Calculations on Be₂BC in R3̄m with PBE yield a cell volume per atom of 6.7 Å^3/atom.

With r2SCANh, we obtain for PtNa₂S₂ in Cmc2₁ a computed direct gap Eg^dir of 2.65 eV, a crystal density of 5.09 g/cm³ and an E_compound − E_competing phases of -35 meV per atom.

With r2SCAN, we obtain for AuCu₂Pd₂ in P4/nmm a cell volume per atom of 14.1 Å^3/atom.

Calculations on aluminum oxyfluoride in Pmn2₁ with PBE yield a total magnetic moment per atom of 0.00 μ_B/atom.

Calculations on aluminum phosphate in C2 with r2SCAN yield a cell volume per atom of 17.3 Å^3/atom. As measured, AlPO4 (P3121) has a volume of 12.89 Å³/atom (diffraction).

Calculations on barium tetrafluoroborate in C2/m with r2SCAN yield a total magnetic moment per atom of 0.00 μ_B/atom.

Calculations on Cl2·H2O in I-4 with r2SCAN+D4 yield a cell volume per atom of 17.2 Å^3/atom.

With r2SCAN, we obtain for lithium vanadyl phosphate in Cmme a crystal density of 3.21 g/cm³ and an energy of cohesion of 5.53 eV per atom.